Calculated properties

cubic ZrIrCo$_{4}$ (F$\bar{4}$3m), neutral missing Ir atom, 24-atom cell
functional: vdW-DF
DOS near E$_{F}$ (about ±0.4 eV): 1.312 states/eV per atom
degree of spin polarisation around E$_{F}$: -53.58 %
net spin magnetisation per cell: 22.51 μB
largest single-site spin moment (m$_{max}$): 1.449 μB

MnGaGe (P4/nmm)
functional: HISS
DOS near E$_{F}$ (about ±0.4 eV): 0.250 states/eV per atom
degree of spin polarisation around E$_{F}$: 3.84 %
largest single-site spin moment (m$_{max}$): 4.312 μB
experiment: ordered moment = 1.66 μB (Cu2Sb type, for Mn, M(I) site)

tetragonal ZrIr$_{2}$Pd (P4/mmm), neutral missing Pd atom, 32-atom cell
functional: DFT-LDA
DOS near E$_{F}$ (about ±0.4 eV): 0.759 states/eV per atom

cubic Mg$_{2}$NiCu (Fm$\bar{3}$m), Ir-for-Cu substitution, 1 in 8
functional: DFT (PBEsol)
DOS near E$_{F}$ (about ±0.4 eV): 0.456 states/eV per atom

hexagonal WC (P$\bar{6}$m2), In-for-W substitution, 1 in 18
functional: HSE06 hybrid DFT
DOS near E$_{F}$ (about ±0.4 eV): 0.138 states/eV per atom

half-Heusler ZrNiBi
functional: WC
DOS near E$_{F}$ (about ±0.4 eV): 0.682 states/eV per atom

Mg$_{2}$Er Laves phase
functional: DFT (PBEsol)
DOS near E$_{F}$ (about ±0.4 eV): 2.351 states/eV per atom
degree of spin polarisation around E$_{F}$: -65.97 %
largest single-site spin moment (m$_{max}$): 2.423 μB
experiment: ordered moment = 7.6 μB (for Er, 3.7 K, neutron powder diffraction)

tetragonal LaNiSiN (P4/nmm), P-for-N substitution, 1 in 8
functional: DFT (PBEsol)
DOS near E$_{F}$ (about ±0.4 eV): 0.477 states/eV per atom

NiAs-type AlAs
functional: r2SCAN+D3(BJ)
DOS near E$_{F}$ (about ±0.4 eV): 0.180 states/eV per atom

L12 Ni$_{3}$Ge (Pm$\bar{3}$m), Au-for-Ni substitution, 4.17% Au
functional: HSE06 hybrid DFT
DOS near E$_{F}$ (about ±0.4 eV): 0.296 states/eV per atom

triclinic Hf$_{6}$Ir$_{5}$Rh (P$\bar{1}$), neutral missing Ir atom (next to 8 Hf, 4 Ir and 2 Rh), 24-atom cell
functional: HSEsol
DOS near E$_{F}$ (about ±0.4 eV): 0.394 states/eV per atom

rhombohedral Sc$_{4}$Ir$_{2}$Au (R$\bar{3}$m), Nb-for-Sc substitution (11-fold site), 1 in 16
functional: DFT-LDA
DOS near E$_{F}$ (about ±0.4 eV): 0.630 states/eV per atom

BaLaCuO4 (I4mm), neutral Cu vacancy, 35-atom cell
functional: r2SCAN meta-GGA
DOS near E$_{F}$ (about ±0.4 eV): 0.243 states/eV per atom

tetragonal Cu$_{4}$Ge (I4/m)
functional: r2SCAN-L
DOS near E$_{F}$ (about ±0.4 eV): 0.273 states/eV per atom

α-Ta$_{2}$C, Sn-for-Ta substitution, 1 in 18
functional: optB88-vdW
DOS near E$_{F}$ (about ±0.4 eV): 0.284 states/eV per atom

hexagonal SrNi$_{2}$Ge (P6$_{3}$/mmc), neutral antisite Ge on the Ni sublattice, 32-atom cell
functional: HSE06 hybrid DFT
DOS near E$_{F}$ (about ±0.4 eV): 0.425 states/eV per atom

monoclinic Zr$_{2}$CoRuSi$_{2}$ (C2/m)
functional: DFT-LDA
DOS near E$_{F}$ (about ±0.4 eV): 0.587 states/eV per atom

monoclinic Ag$_{2}$Al (P2/m), Li-for-Ag substitution (next to 10 Ag and 2 Al), 1 in 16
functional: r2SCAN+SOC
remark: doubtful
DOS near E$_{F}$ (about ±0.4 eV): 0.251 states/eV per atom

tetragonal Ta$_{2}$Nb$_{5}$Pd (I4/mmm), neutral antisite Nb on the Pd sublattice, 32-atom cell
functional: r2SCAN meta-GGA
DOS near E$_{F}$ (about ±0.4 eV): 1.046 states/eV per atom

triclinic CuWO4 (P-1), Cd substituting for W, 1 in 4
functional: DFT (PBEsol)
remark: not the ground state; doubtful: the moment doesn't fit the electron count, so bands are partly filled on this k-mesh
DOS near E$_{F}$ (about ±0.4 eV): 0.381 states/eV per atom
degree of spin polarisation around E$_{F}$: -5.17 %
net spin magnetisation per cell: 1.835 μB
largest single-site spin moment (m$_{max}$): 0.796 μB

Ni2SnSb (Pbcm)
functional: r2SCAN meta-GGA
DOS near E$_{F}$ (about ±0.4 eV): 0.471 states/eV per atom

hexagonal Y$_{3}$InN$_{2}$ (P6$_{3}$/mmc), Bi-for-Y substitution (3-fold site), 1 in 18
functional: r2SCAN+SOC
DOS near E$_{F}$ (about ±0.4 eV): 0.298 states/eV per atom

Zr4PtGa3 (Pmm2), Pd substituting for Pt, 1 in 4
functional: BEEF-vdW
DOS near E$_{F}$ (about ±0.4 eV): 0.801 states/eV per atom

tetragonal Ca$_{2}$Sc$_{2}$Sb$_{2}$P (I4/mmm)
functional: DFT-LDA
DOS near E$_{F}$ (about ±0.4 eV): 0.674 states/eV per atom

monoclinic Fe$_{8}$Co$_{2}$Si (C2/m)
functional: r2SCAN meta-GGA
DOS near E$_{F}$ (about ±0.4 eV): 0.511 states/eV per atom
degree of spin polarisation around E$_{F}$: -37.86 %
largest single-site spin moment (m$_{max}$): 2.830 μB

Ba8IrO2 (P-1), neutral O interstitial, 33-atom cell
functional: TASK
remark: doubtful: the average over energy may be far from the value at the Fermi level itself, and can even change the other way
DOS near E$_{F}$ (about ±0.4 eV): 0.664 states/eV per atom

cubic IrCuAl$_{2}$ (Fm$\bar{3}$m), neutral antisite Cu on the Al sublattice, 32-atom cell
functional: DFT (PBEsol)
DOS near E$_{F}$ (about ±0.4 eV): 0.360 states/eV per atom

tetragonal HfCoIn$_{5}$ (P4/mmm)
functional: DFT-LDA
DOS near E$_{F}$ (about ±0.4 eV): 0.495 states/eV per atom

tetragonal VNi$_{14}$Si (P4/mmm), neutral missing Ni atom (site 4 of 5), 32-atom cell
functional: DFT (PBEsol)
DOS near E$_{F}$ (about ±0.4 eV): 1.401 states/eV per atom
degree of spin polarisation around E$_{F}$: -27.01 %
net spin magnetisation per cell: 6.675 μB
largest single-site spin moment (m$_{max}$): 0.494 μB

tetragonal CsCu$_{4}$Se$_{3}$ (P4/mmm), neutral missing Cu atom, 32-atom cell
functional: HSEsol
DOS near E$_{F}$ (about ±0.4 eV): 0.382 states/eV per atom

B2 CoGa (Pm$\bar{3}$m), As-for-Ga substitution, 1 in 16
functional: BEEF-vdW
DOS near E$_{F}$ (about ±0.4 eV): 0.557 states/eV per atom
degree of spin polarisation around E$_{F}$: 23.24 %
net spin magnetisation per cell: 4.994 μB
largest single-site spin moment (m$_{max}$): 0.365 μB

Ti3CrN4 (Pmmm)
functional: SOGGA
DOS near E$_{F}$ (about ±0.4 eV): 0.471 states/eV per atom
degree of spin polarisation around E$_{F}$: 10.28 %
largest single-site spin moment (m$_{max}$): 2.198 μB